First-principles data

| formula | space group | experiment | theory | remark | result |
|---|---|---|---|---|---|
| strontium gallium tantalate (Sr<sub>2</sub>GaTaO<sub>6</sub>) | No. 87 | - | r2SCAN | - | density 7.05 g/cm³; energy above competing phases -36 meV/atom; cohesive energy 6.17 eV/atom |
| indium tellurate (In<sub>2</sub>TeO<sub>6</sub>) | No. 136 | - | r2SCAN | - | formation energy -1.56 eV/atom |
| Ga4Sb3As | I-42m | GaAs0.25Sb0.75 (alloy): electronic permittivity 12.1 (film, 77 K, spectral thermal emittance) | r2SCAN | - | electronic permittivity 14.54 |
| GaAl4Sb5 | I-4 | - | r²SCAN+rVV10 | - | volume 29.0 Å³/atom |
| ordered ZnTe<sub>0.5</sub>Se<sub>0.5</sub> | No. 160 | - | r²SCAN+rVV10 | - | formation energy -0.65 eV/atom |
| Pt3Se4 | R-3m | - | Boltzmann equation in r²SCAN+rVV10 | - | share of the lattice thermal conductivity that is tunnelling between modes at 300 K by the Boltzmann equation in r2SCAN 0.65 %; mean width of the phonons, as a share of their frequency, at 300 K by the Boltzmann equation in r2SCAN 0.38 % |
| ErTl | No. 63 | - | r2SCAN | - | coherence length without defects in r2SCAN 1748 nm; London penetration depth without defects in r2SCAN 63 nm; product of λ and the phonons' mean square energy in r2SCAN 40 meV²; logarithmic mean energy of the phonons that couple in r2SCAN 8.1 meV |
| Zr<sub>2</sub>V<sub>2</sub>C<sub>3</sub> | No. 12 | - | r2SCAN | - | London penetration depth without defects 82 nm; coherence length without defects in r2SCAN, with any correction for spin-orbit coupling 715 nm; product of λ and the phonons' mean square energy in r2SCAN, with any correction for spin-orbit coupling 617 meV²; logarithmic mean energy of the phonons that couple in r2SCAN, with any correction for spin-orbit coupling 26.2 meV |
| Ti<sub>3</sub>VN<sub>4</sub> | No. 221 | - | r2SCAN | - | bulk modulus 289 GPa |
| Fe<sub>2</sub>Co<sub>3</sub>Al | No. 65 | - | r2SCAN | - | ratio of the second-greatest to the greatest of the three principal plasma energies 0.93; share of sunlight that a flat surface absorbs 42 %; transmittance of daylight through a film 10 nm thick 20 %; plasmonic quality −ε1/ε2 at 300 nm 0.59; reflectance at 300 nm 57 %; contrast of the reflectance between polarisations at 300 nm 1 points |
| RbPd2Se3 | P-3m1 | - | r2SCAN | - | formation energy -0.71 eV/atom |
| V2Ru3Si | P-3m1 | - | r2SCAN | - | density 9.24 g/cm³; energy above competing phases 14 meV/atom; cohesive energy 6.01 eV/atom; states at Fermi level 0.70 per eV per atom |
| zinc-blende magnesium selenide | - | - | ensemble Monte Carlo (on r²SCAN's valleys corrected by HSE06) | - | fall of the electrons' velocity between the field of its maximum and twice that field 17 %; maximum drift velocity of electrons 1.74 10⁷ cm/s; field at which electrons reach 90% of their maximum velocity 71 kV/cm; electron mobility along the field by Monte Carlo 360 cm²/(V s); mean energy of electrons at 100 kV/cm 0.367 eV; mean velocity of electrons over their first 50 nm at 100 kV/cm 1.75 10⁷ cm/s |
| orthorhombic calcium hafnium oxide | - | - | r2SCAN | - | density 6.98 g/cm³; energy above competing phases -38 meV/atom; cohesive energy 7.05 eV/atom |
| BaBi2Ta2O9 | I4/mmm | - | HSEsol | - | calculated least direct gap 3.92 eV; density 9.46 g/cm³; energy above competing phases 20 meV/atom |
| CaMn<sub>2</sub>F<sub>10</sub> | No. 5 | - | HSE06 with independent particles | - | Abbe number on HSE06's bands 29.6; electronic permittivity by independent particles on HSE06's bands 2.37; absorption coefficient at 193 nm on HSE06's bands 27.95 per μm |
| rhombohedral elemental bismuth | No. 166 | volume 35.38 Å³/atom (diffraction) | r²SCAN+D4 | - | volume 35.9 Å³/atom |
| NaPd4Tl6 | I-42m | - | r2SCAN | - | net magnetic moment 0.00 μB/atom |
| Ga<sub>2</sub>Al<sub>4</sub>O<sub>9</sub> | No. 165 | - | r²SCANh, of the electrons alone, at long wavelengths | - | birefringence 0.015; refractive index 1.805 |
| Y<sub>4</sub>Bi<sub>3</sub>Te | No. 139 | - | r²SCAN+rVV10 | - | formation energy -1.27 eV/atom |
| Ti<sub>4</sub>InC<sub>2</sub> | No. 63 | - | r²SCAN, at 300 K with vibrations | - | volume at 300 K with vibrations by r2SCAN 14.02 Å³ per atom |
| La3GaSe6 | Cmc21 | - | Boltzmann equation in r²SCAN+rVV10 | - | share of the lattice thermal conductivity that is tunnelling between modes at 300 K by the Boltzmann equation in r2SCAN 7.67 %; ratio of the lattice thermal conductivity in r2SCAN with dispersion forces at 300 K in the best direction to that in the worst 1.26; lattice thermal conductivity in r2SCAN with dispersion forces at 300 K in the worst direction 1.86 W/(m K); mean width of the phonons, as a share of their frequency, in r2SCAN with dispersion forces at 300 K 1.3 %; mean lattice thermal conductivity at 300 K by the Boltzmann equation in r2SCAN 2.14 W/(m K) |
| LiNiVO4 | Imma | - | r²SCAN+U | without scattering by spins | lattice thermal conductivity along a at 300 K by the Boltzmann equation in r2SCAN+U 10.54 W/(m K); lattice thermal conductivity along b at 300 K by the Boltzmann equation in r2SCAN+U 7.22 W/(m K); lattice thermal conductivity along c at 300 K by the Boltzmann equation in r2SCAN+U 8.88 W/(m K); lattice thermal conductivity in its best direction at 300 K by the Boltzmann equation in r2SCAN+U 10.54 W/(m K); mean lattice thermal conductivity with one isotope of each element at 300 K by the Boltzmann equation in r2SCAN+U 8.96 W/(m K) |
| HfRh(110) surface | No. 221 | - | r2SCAN | - | work function 4.02 eV |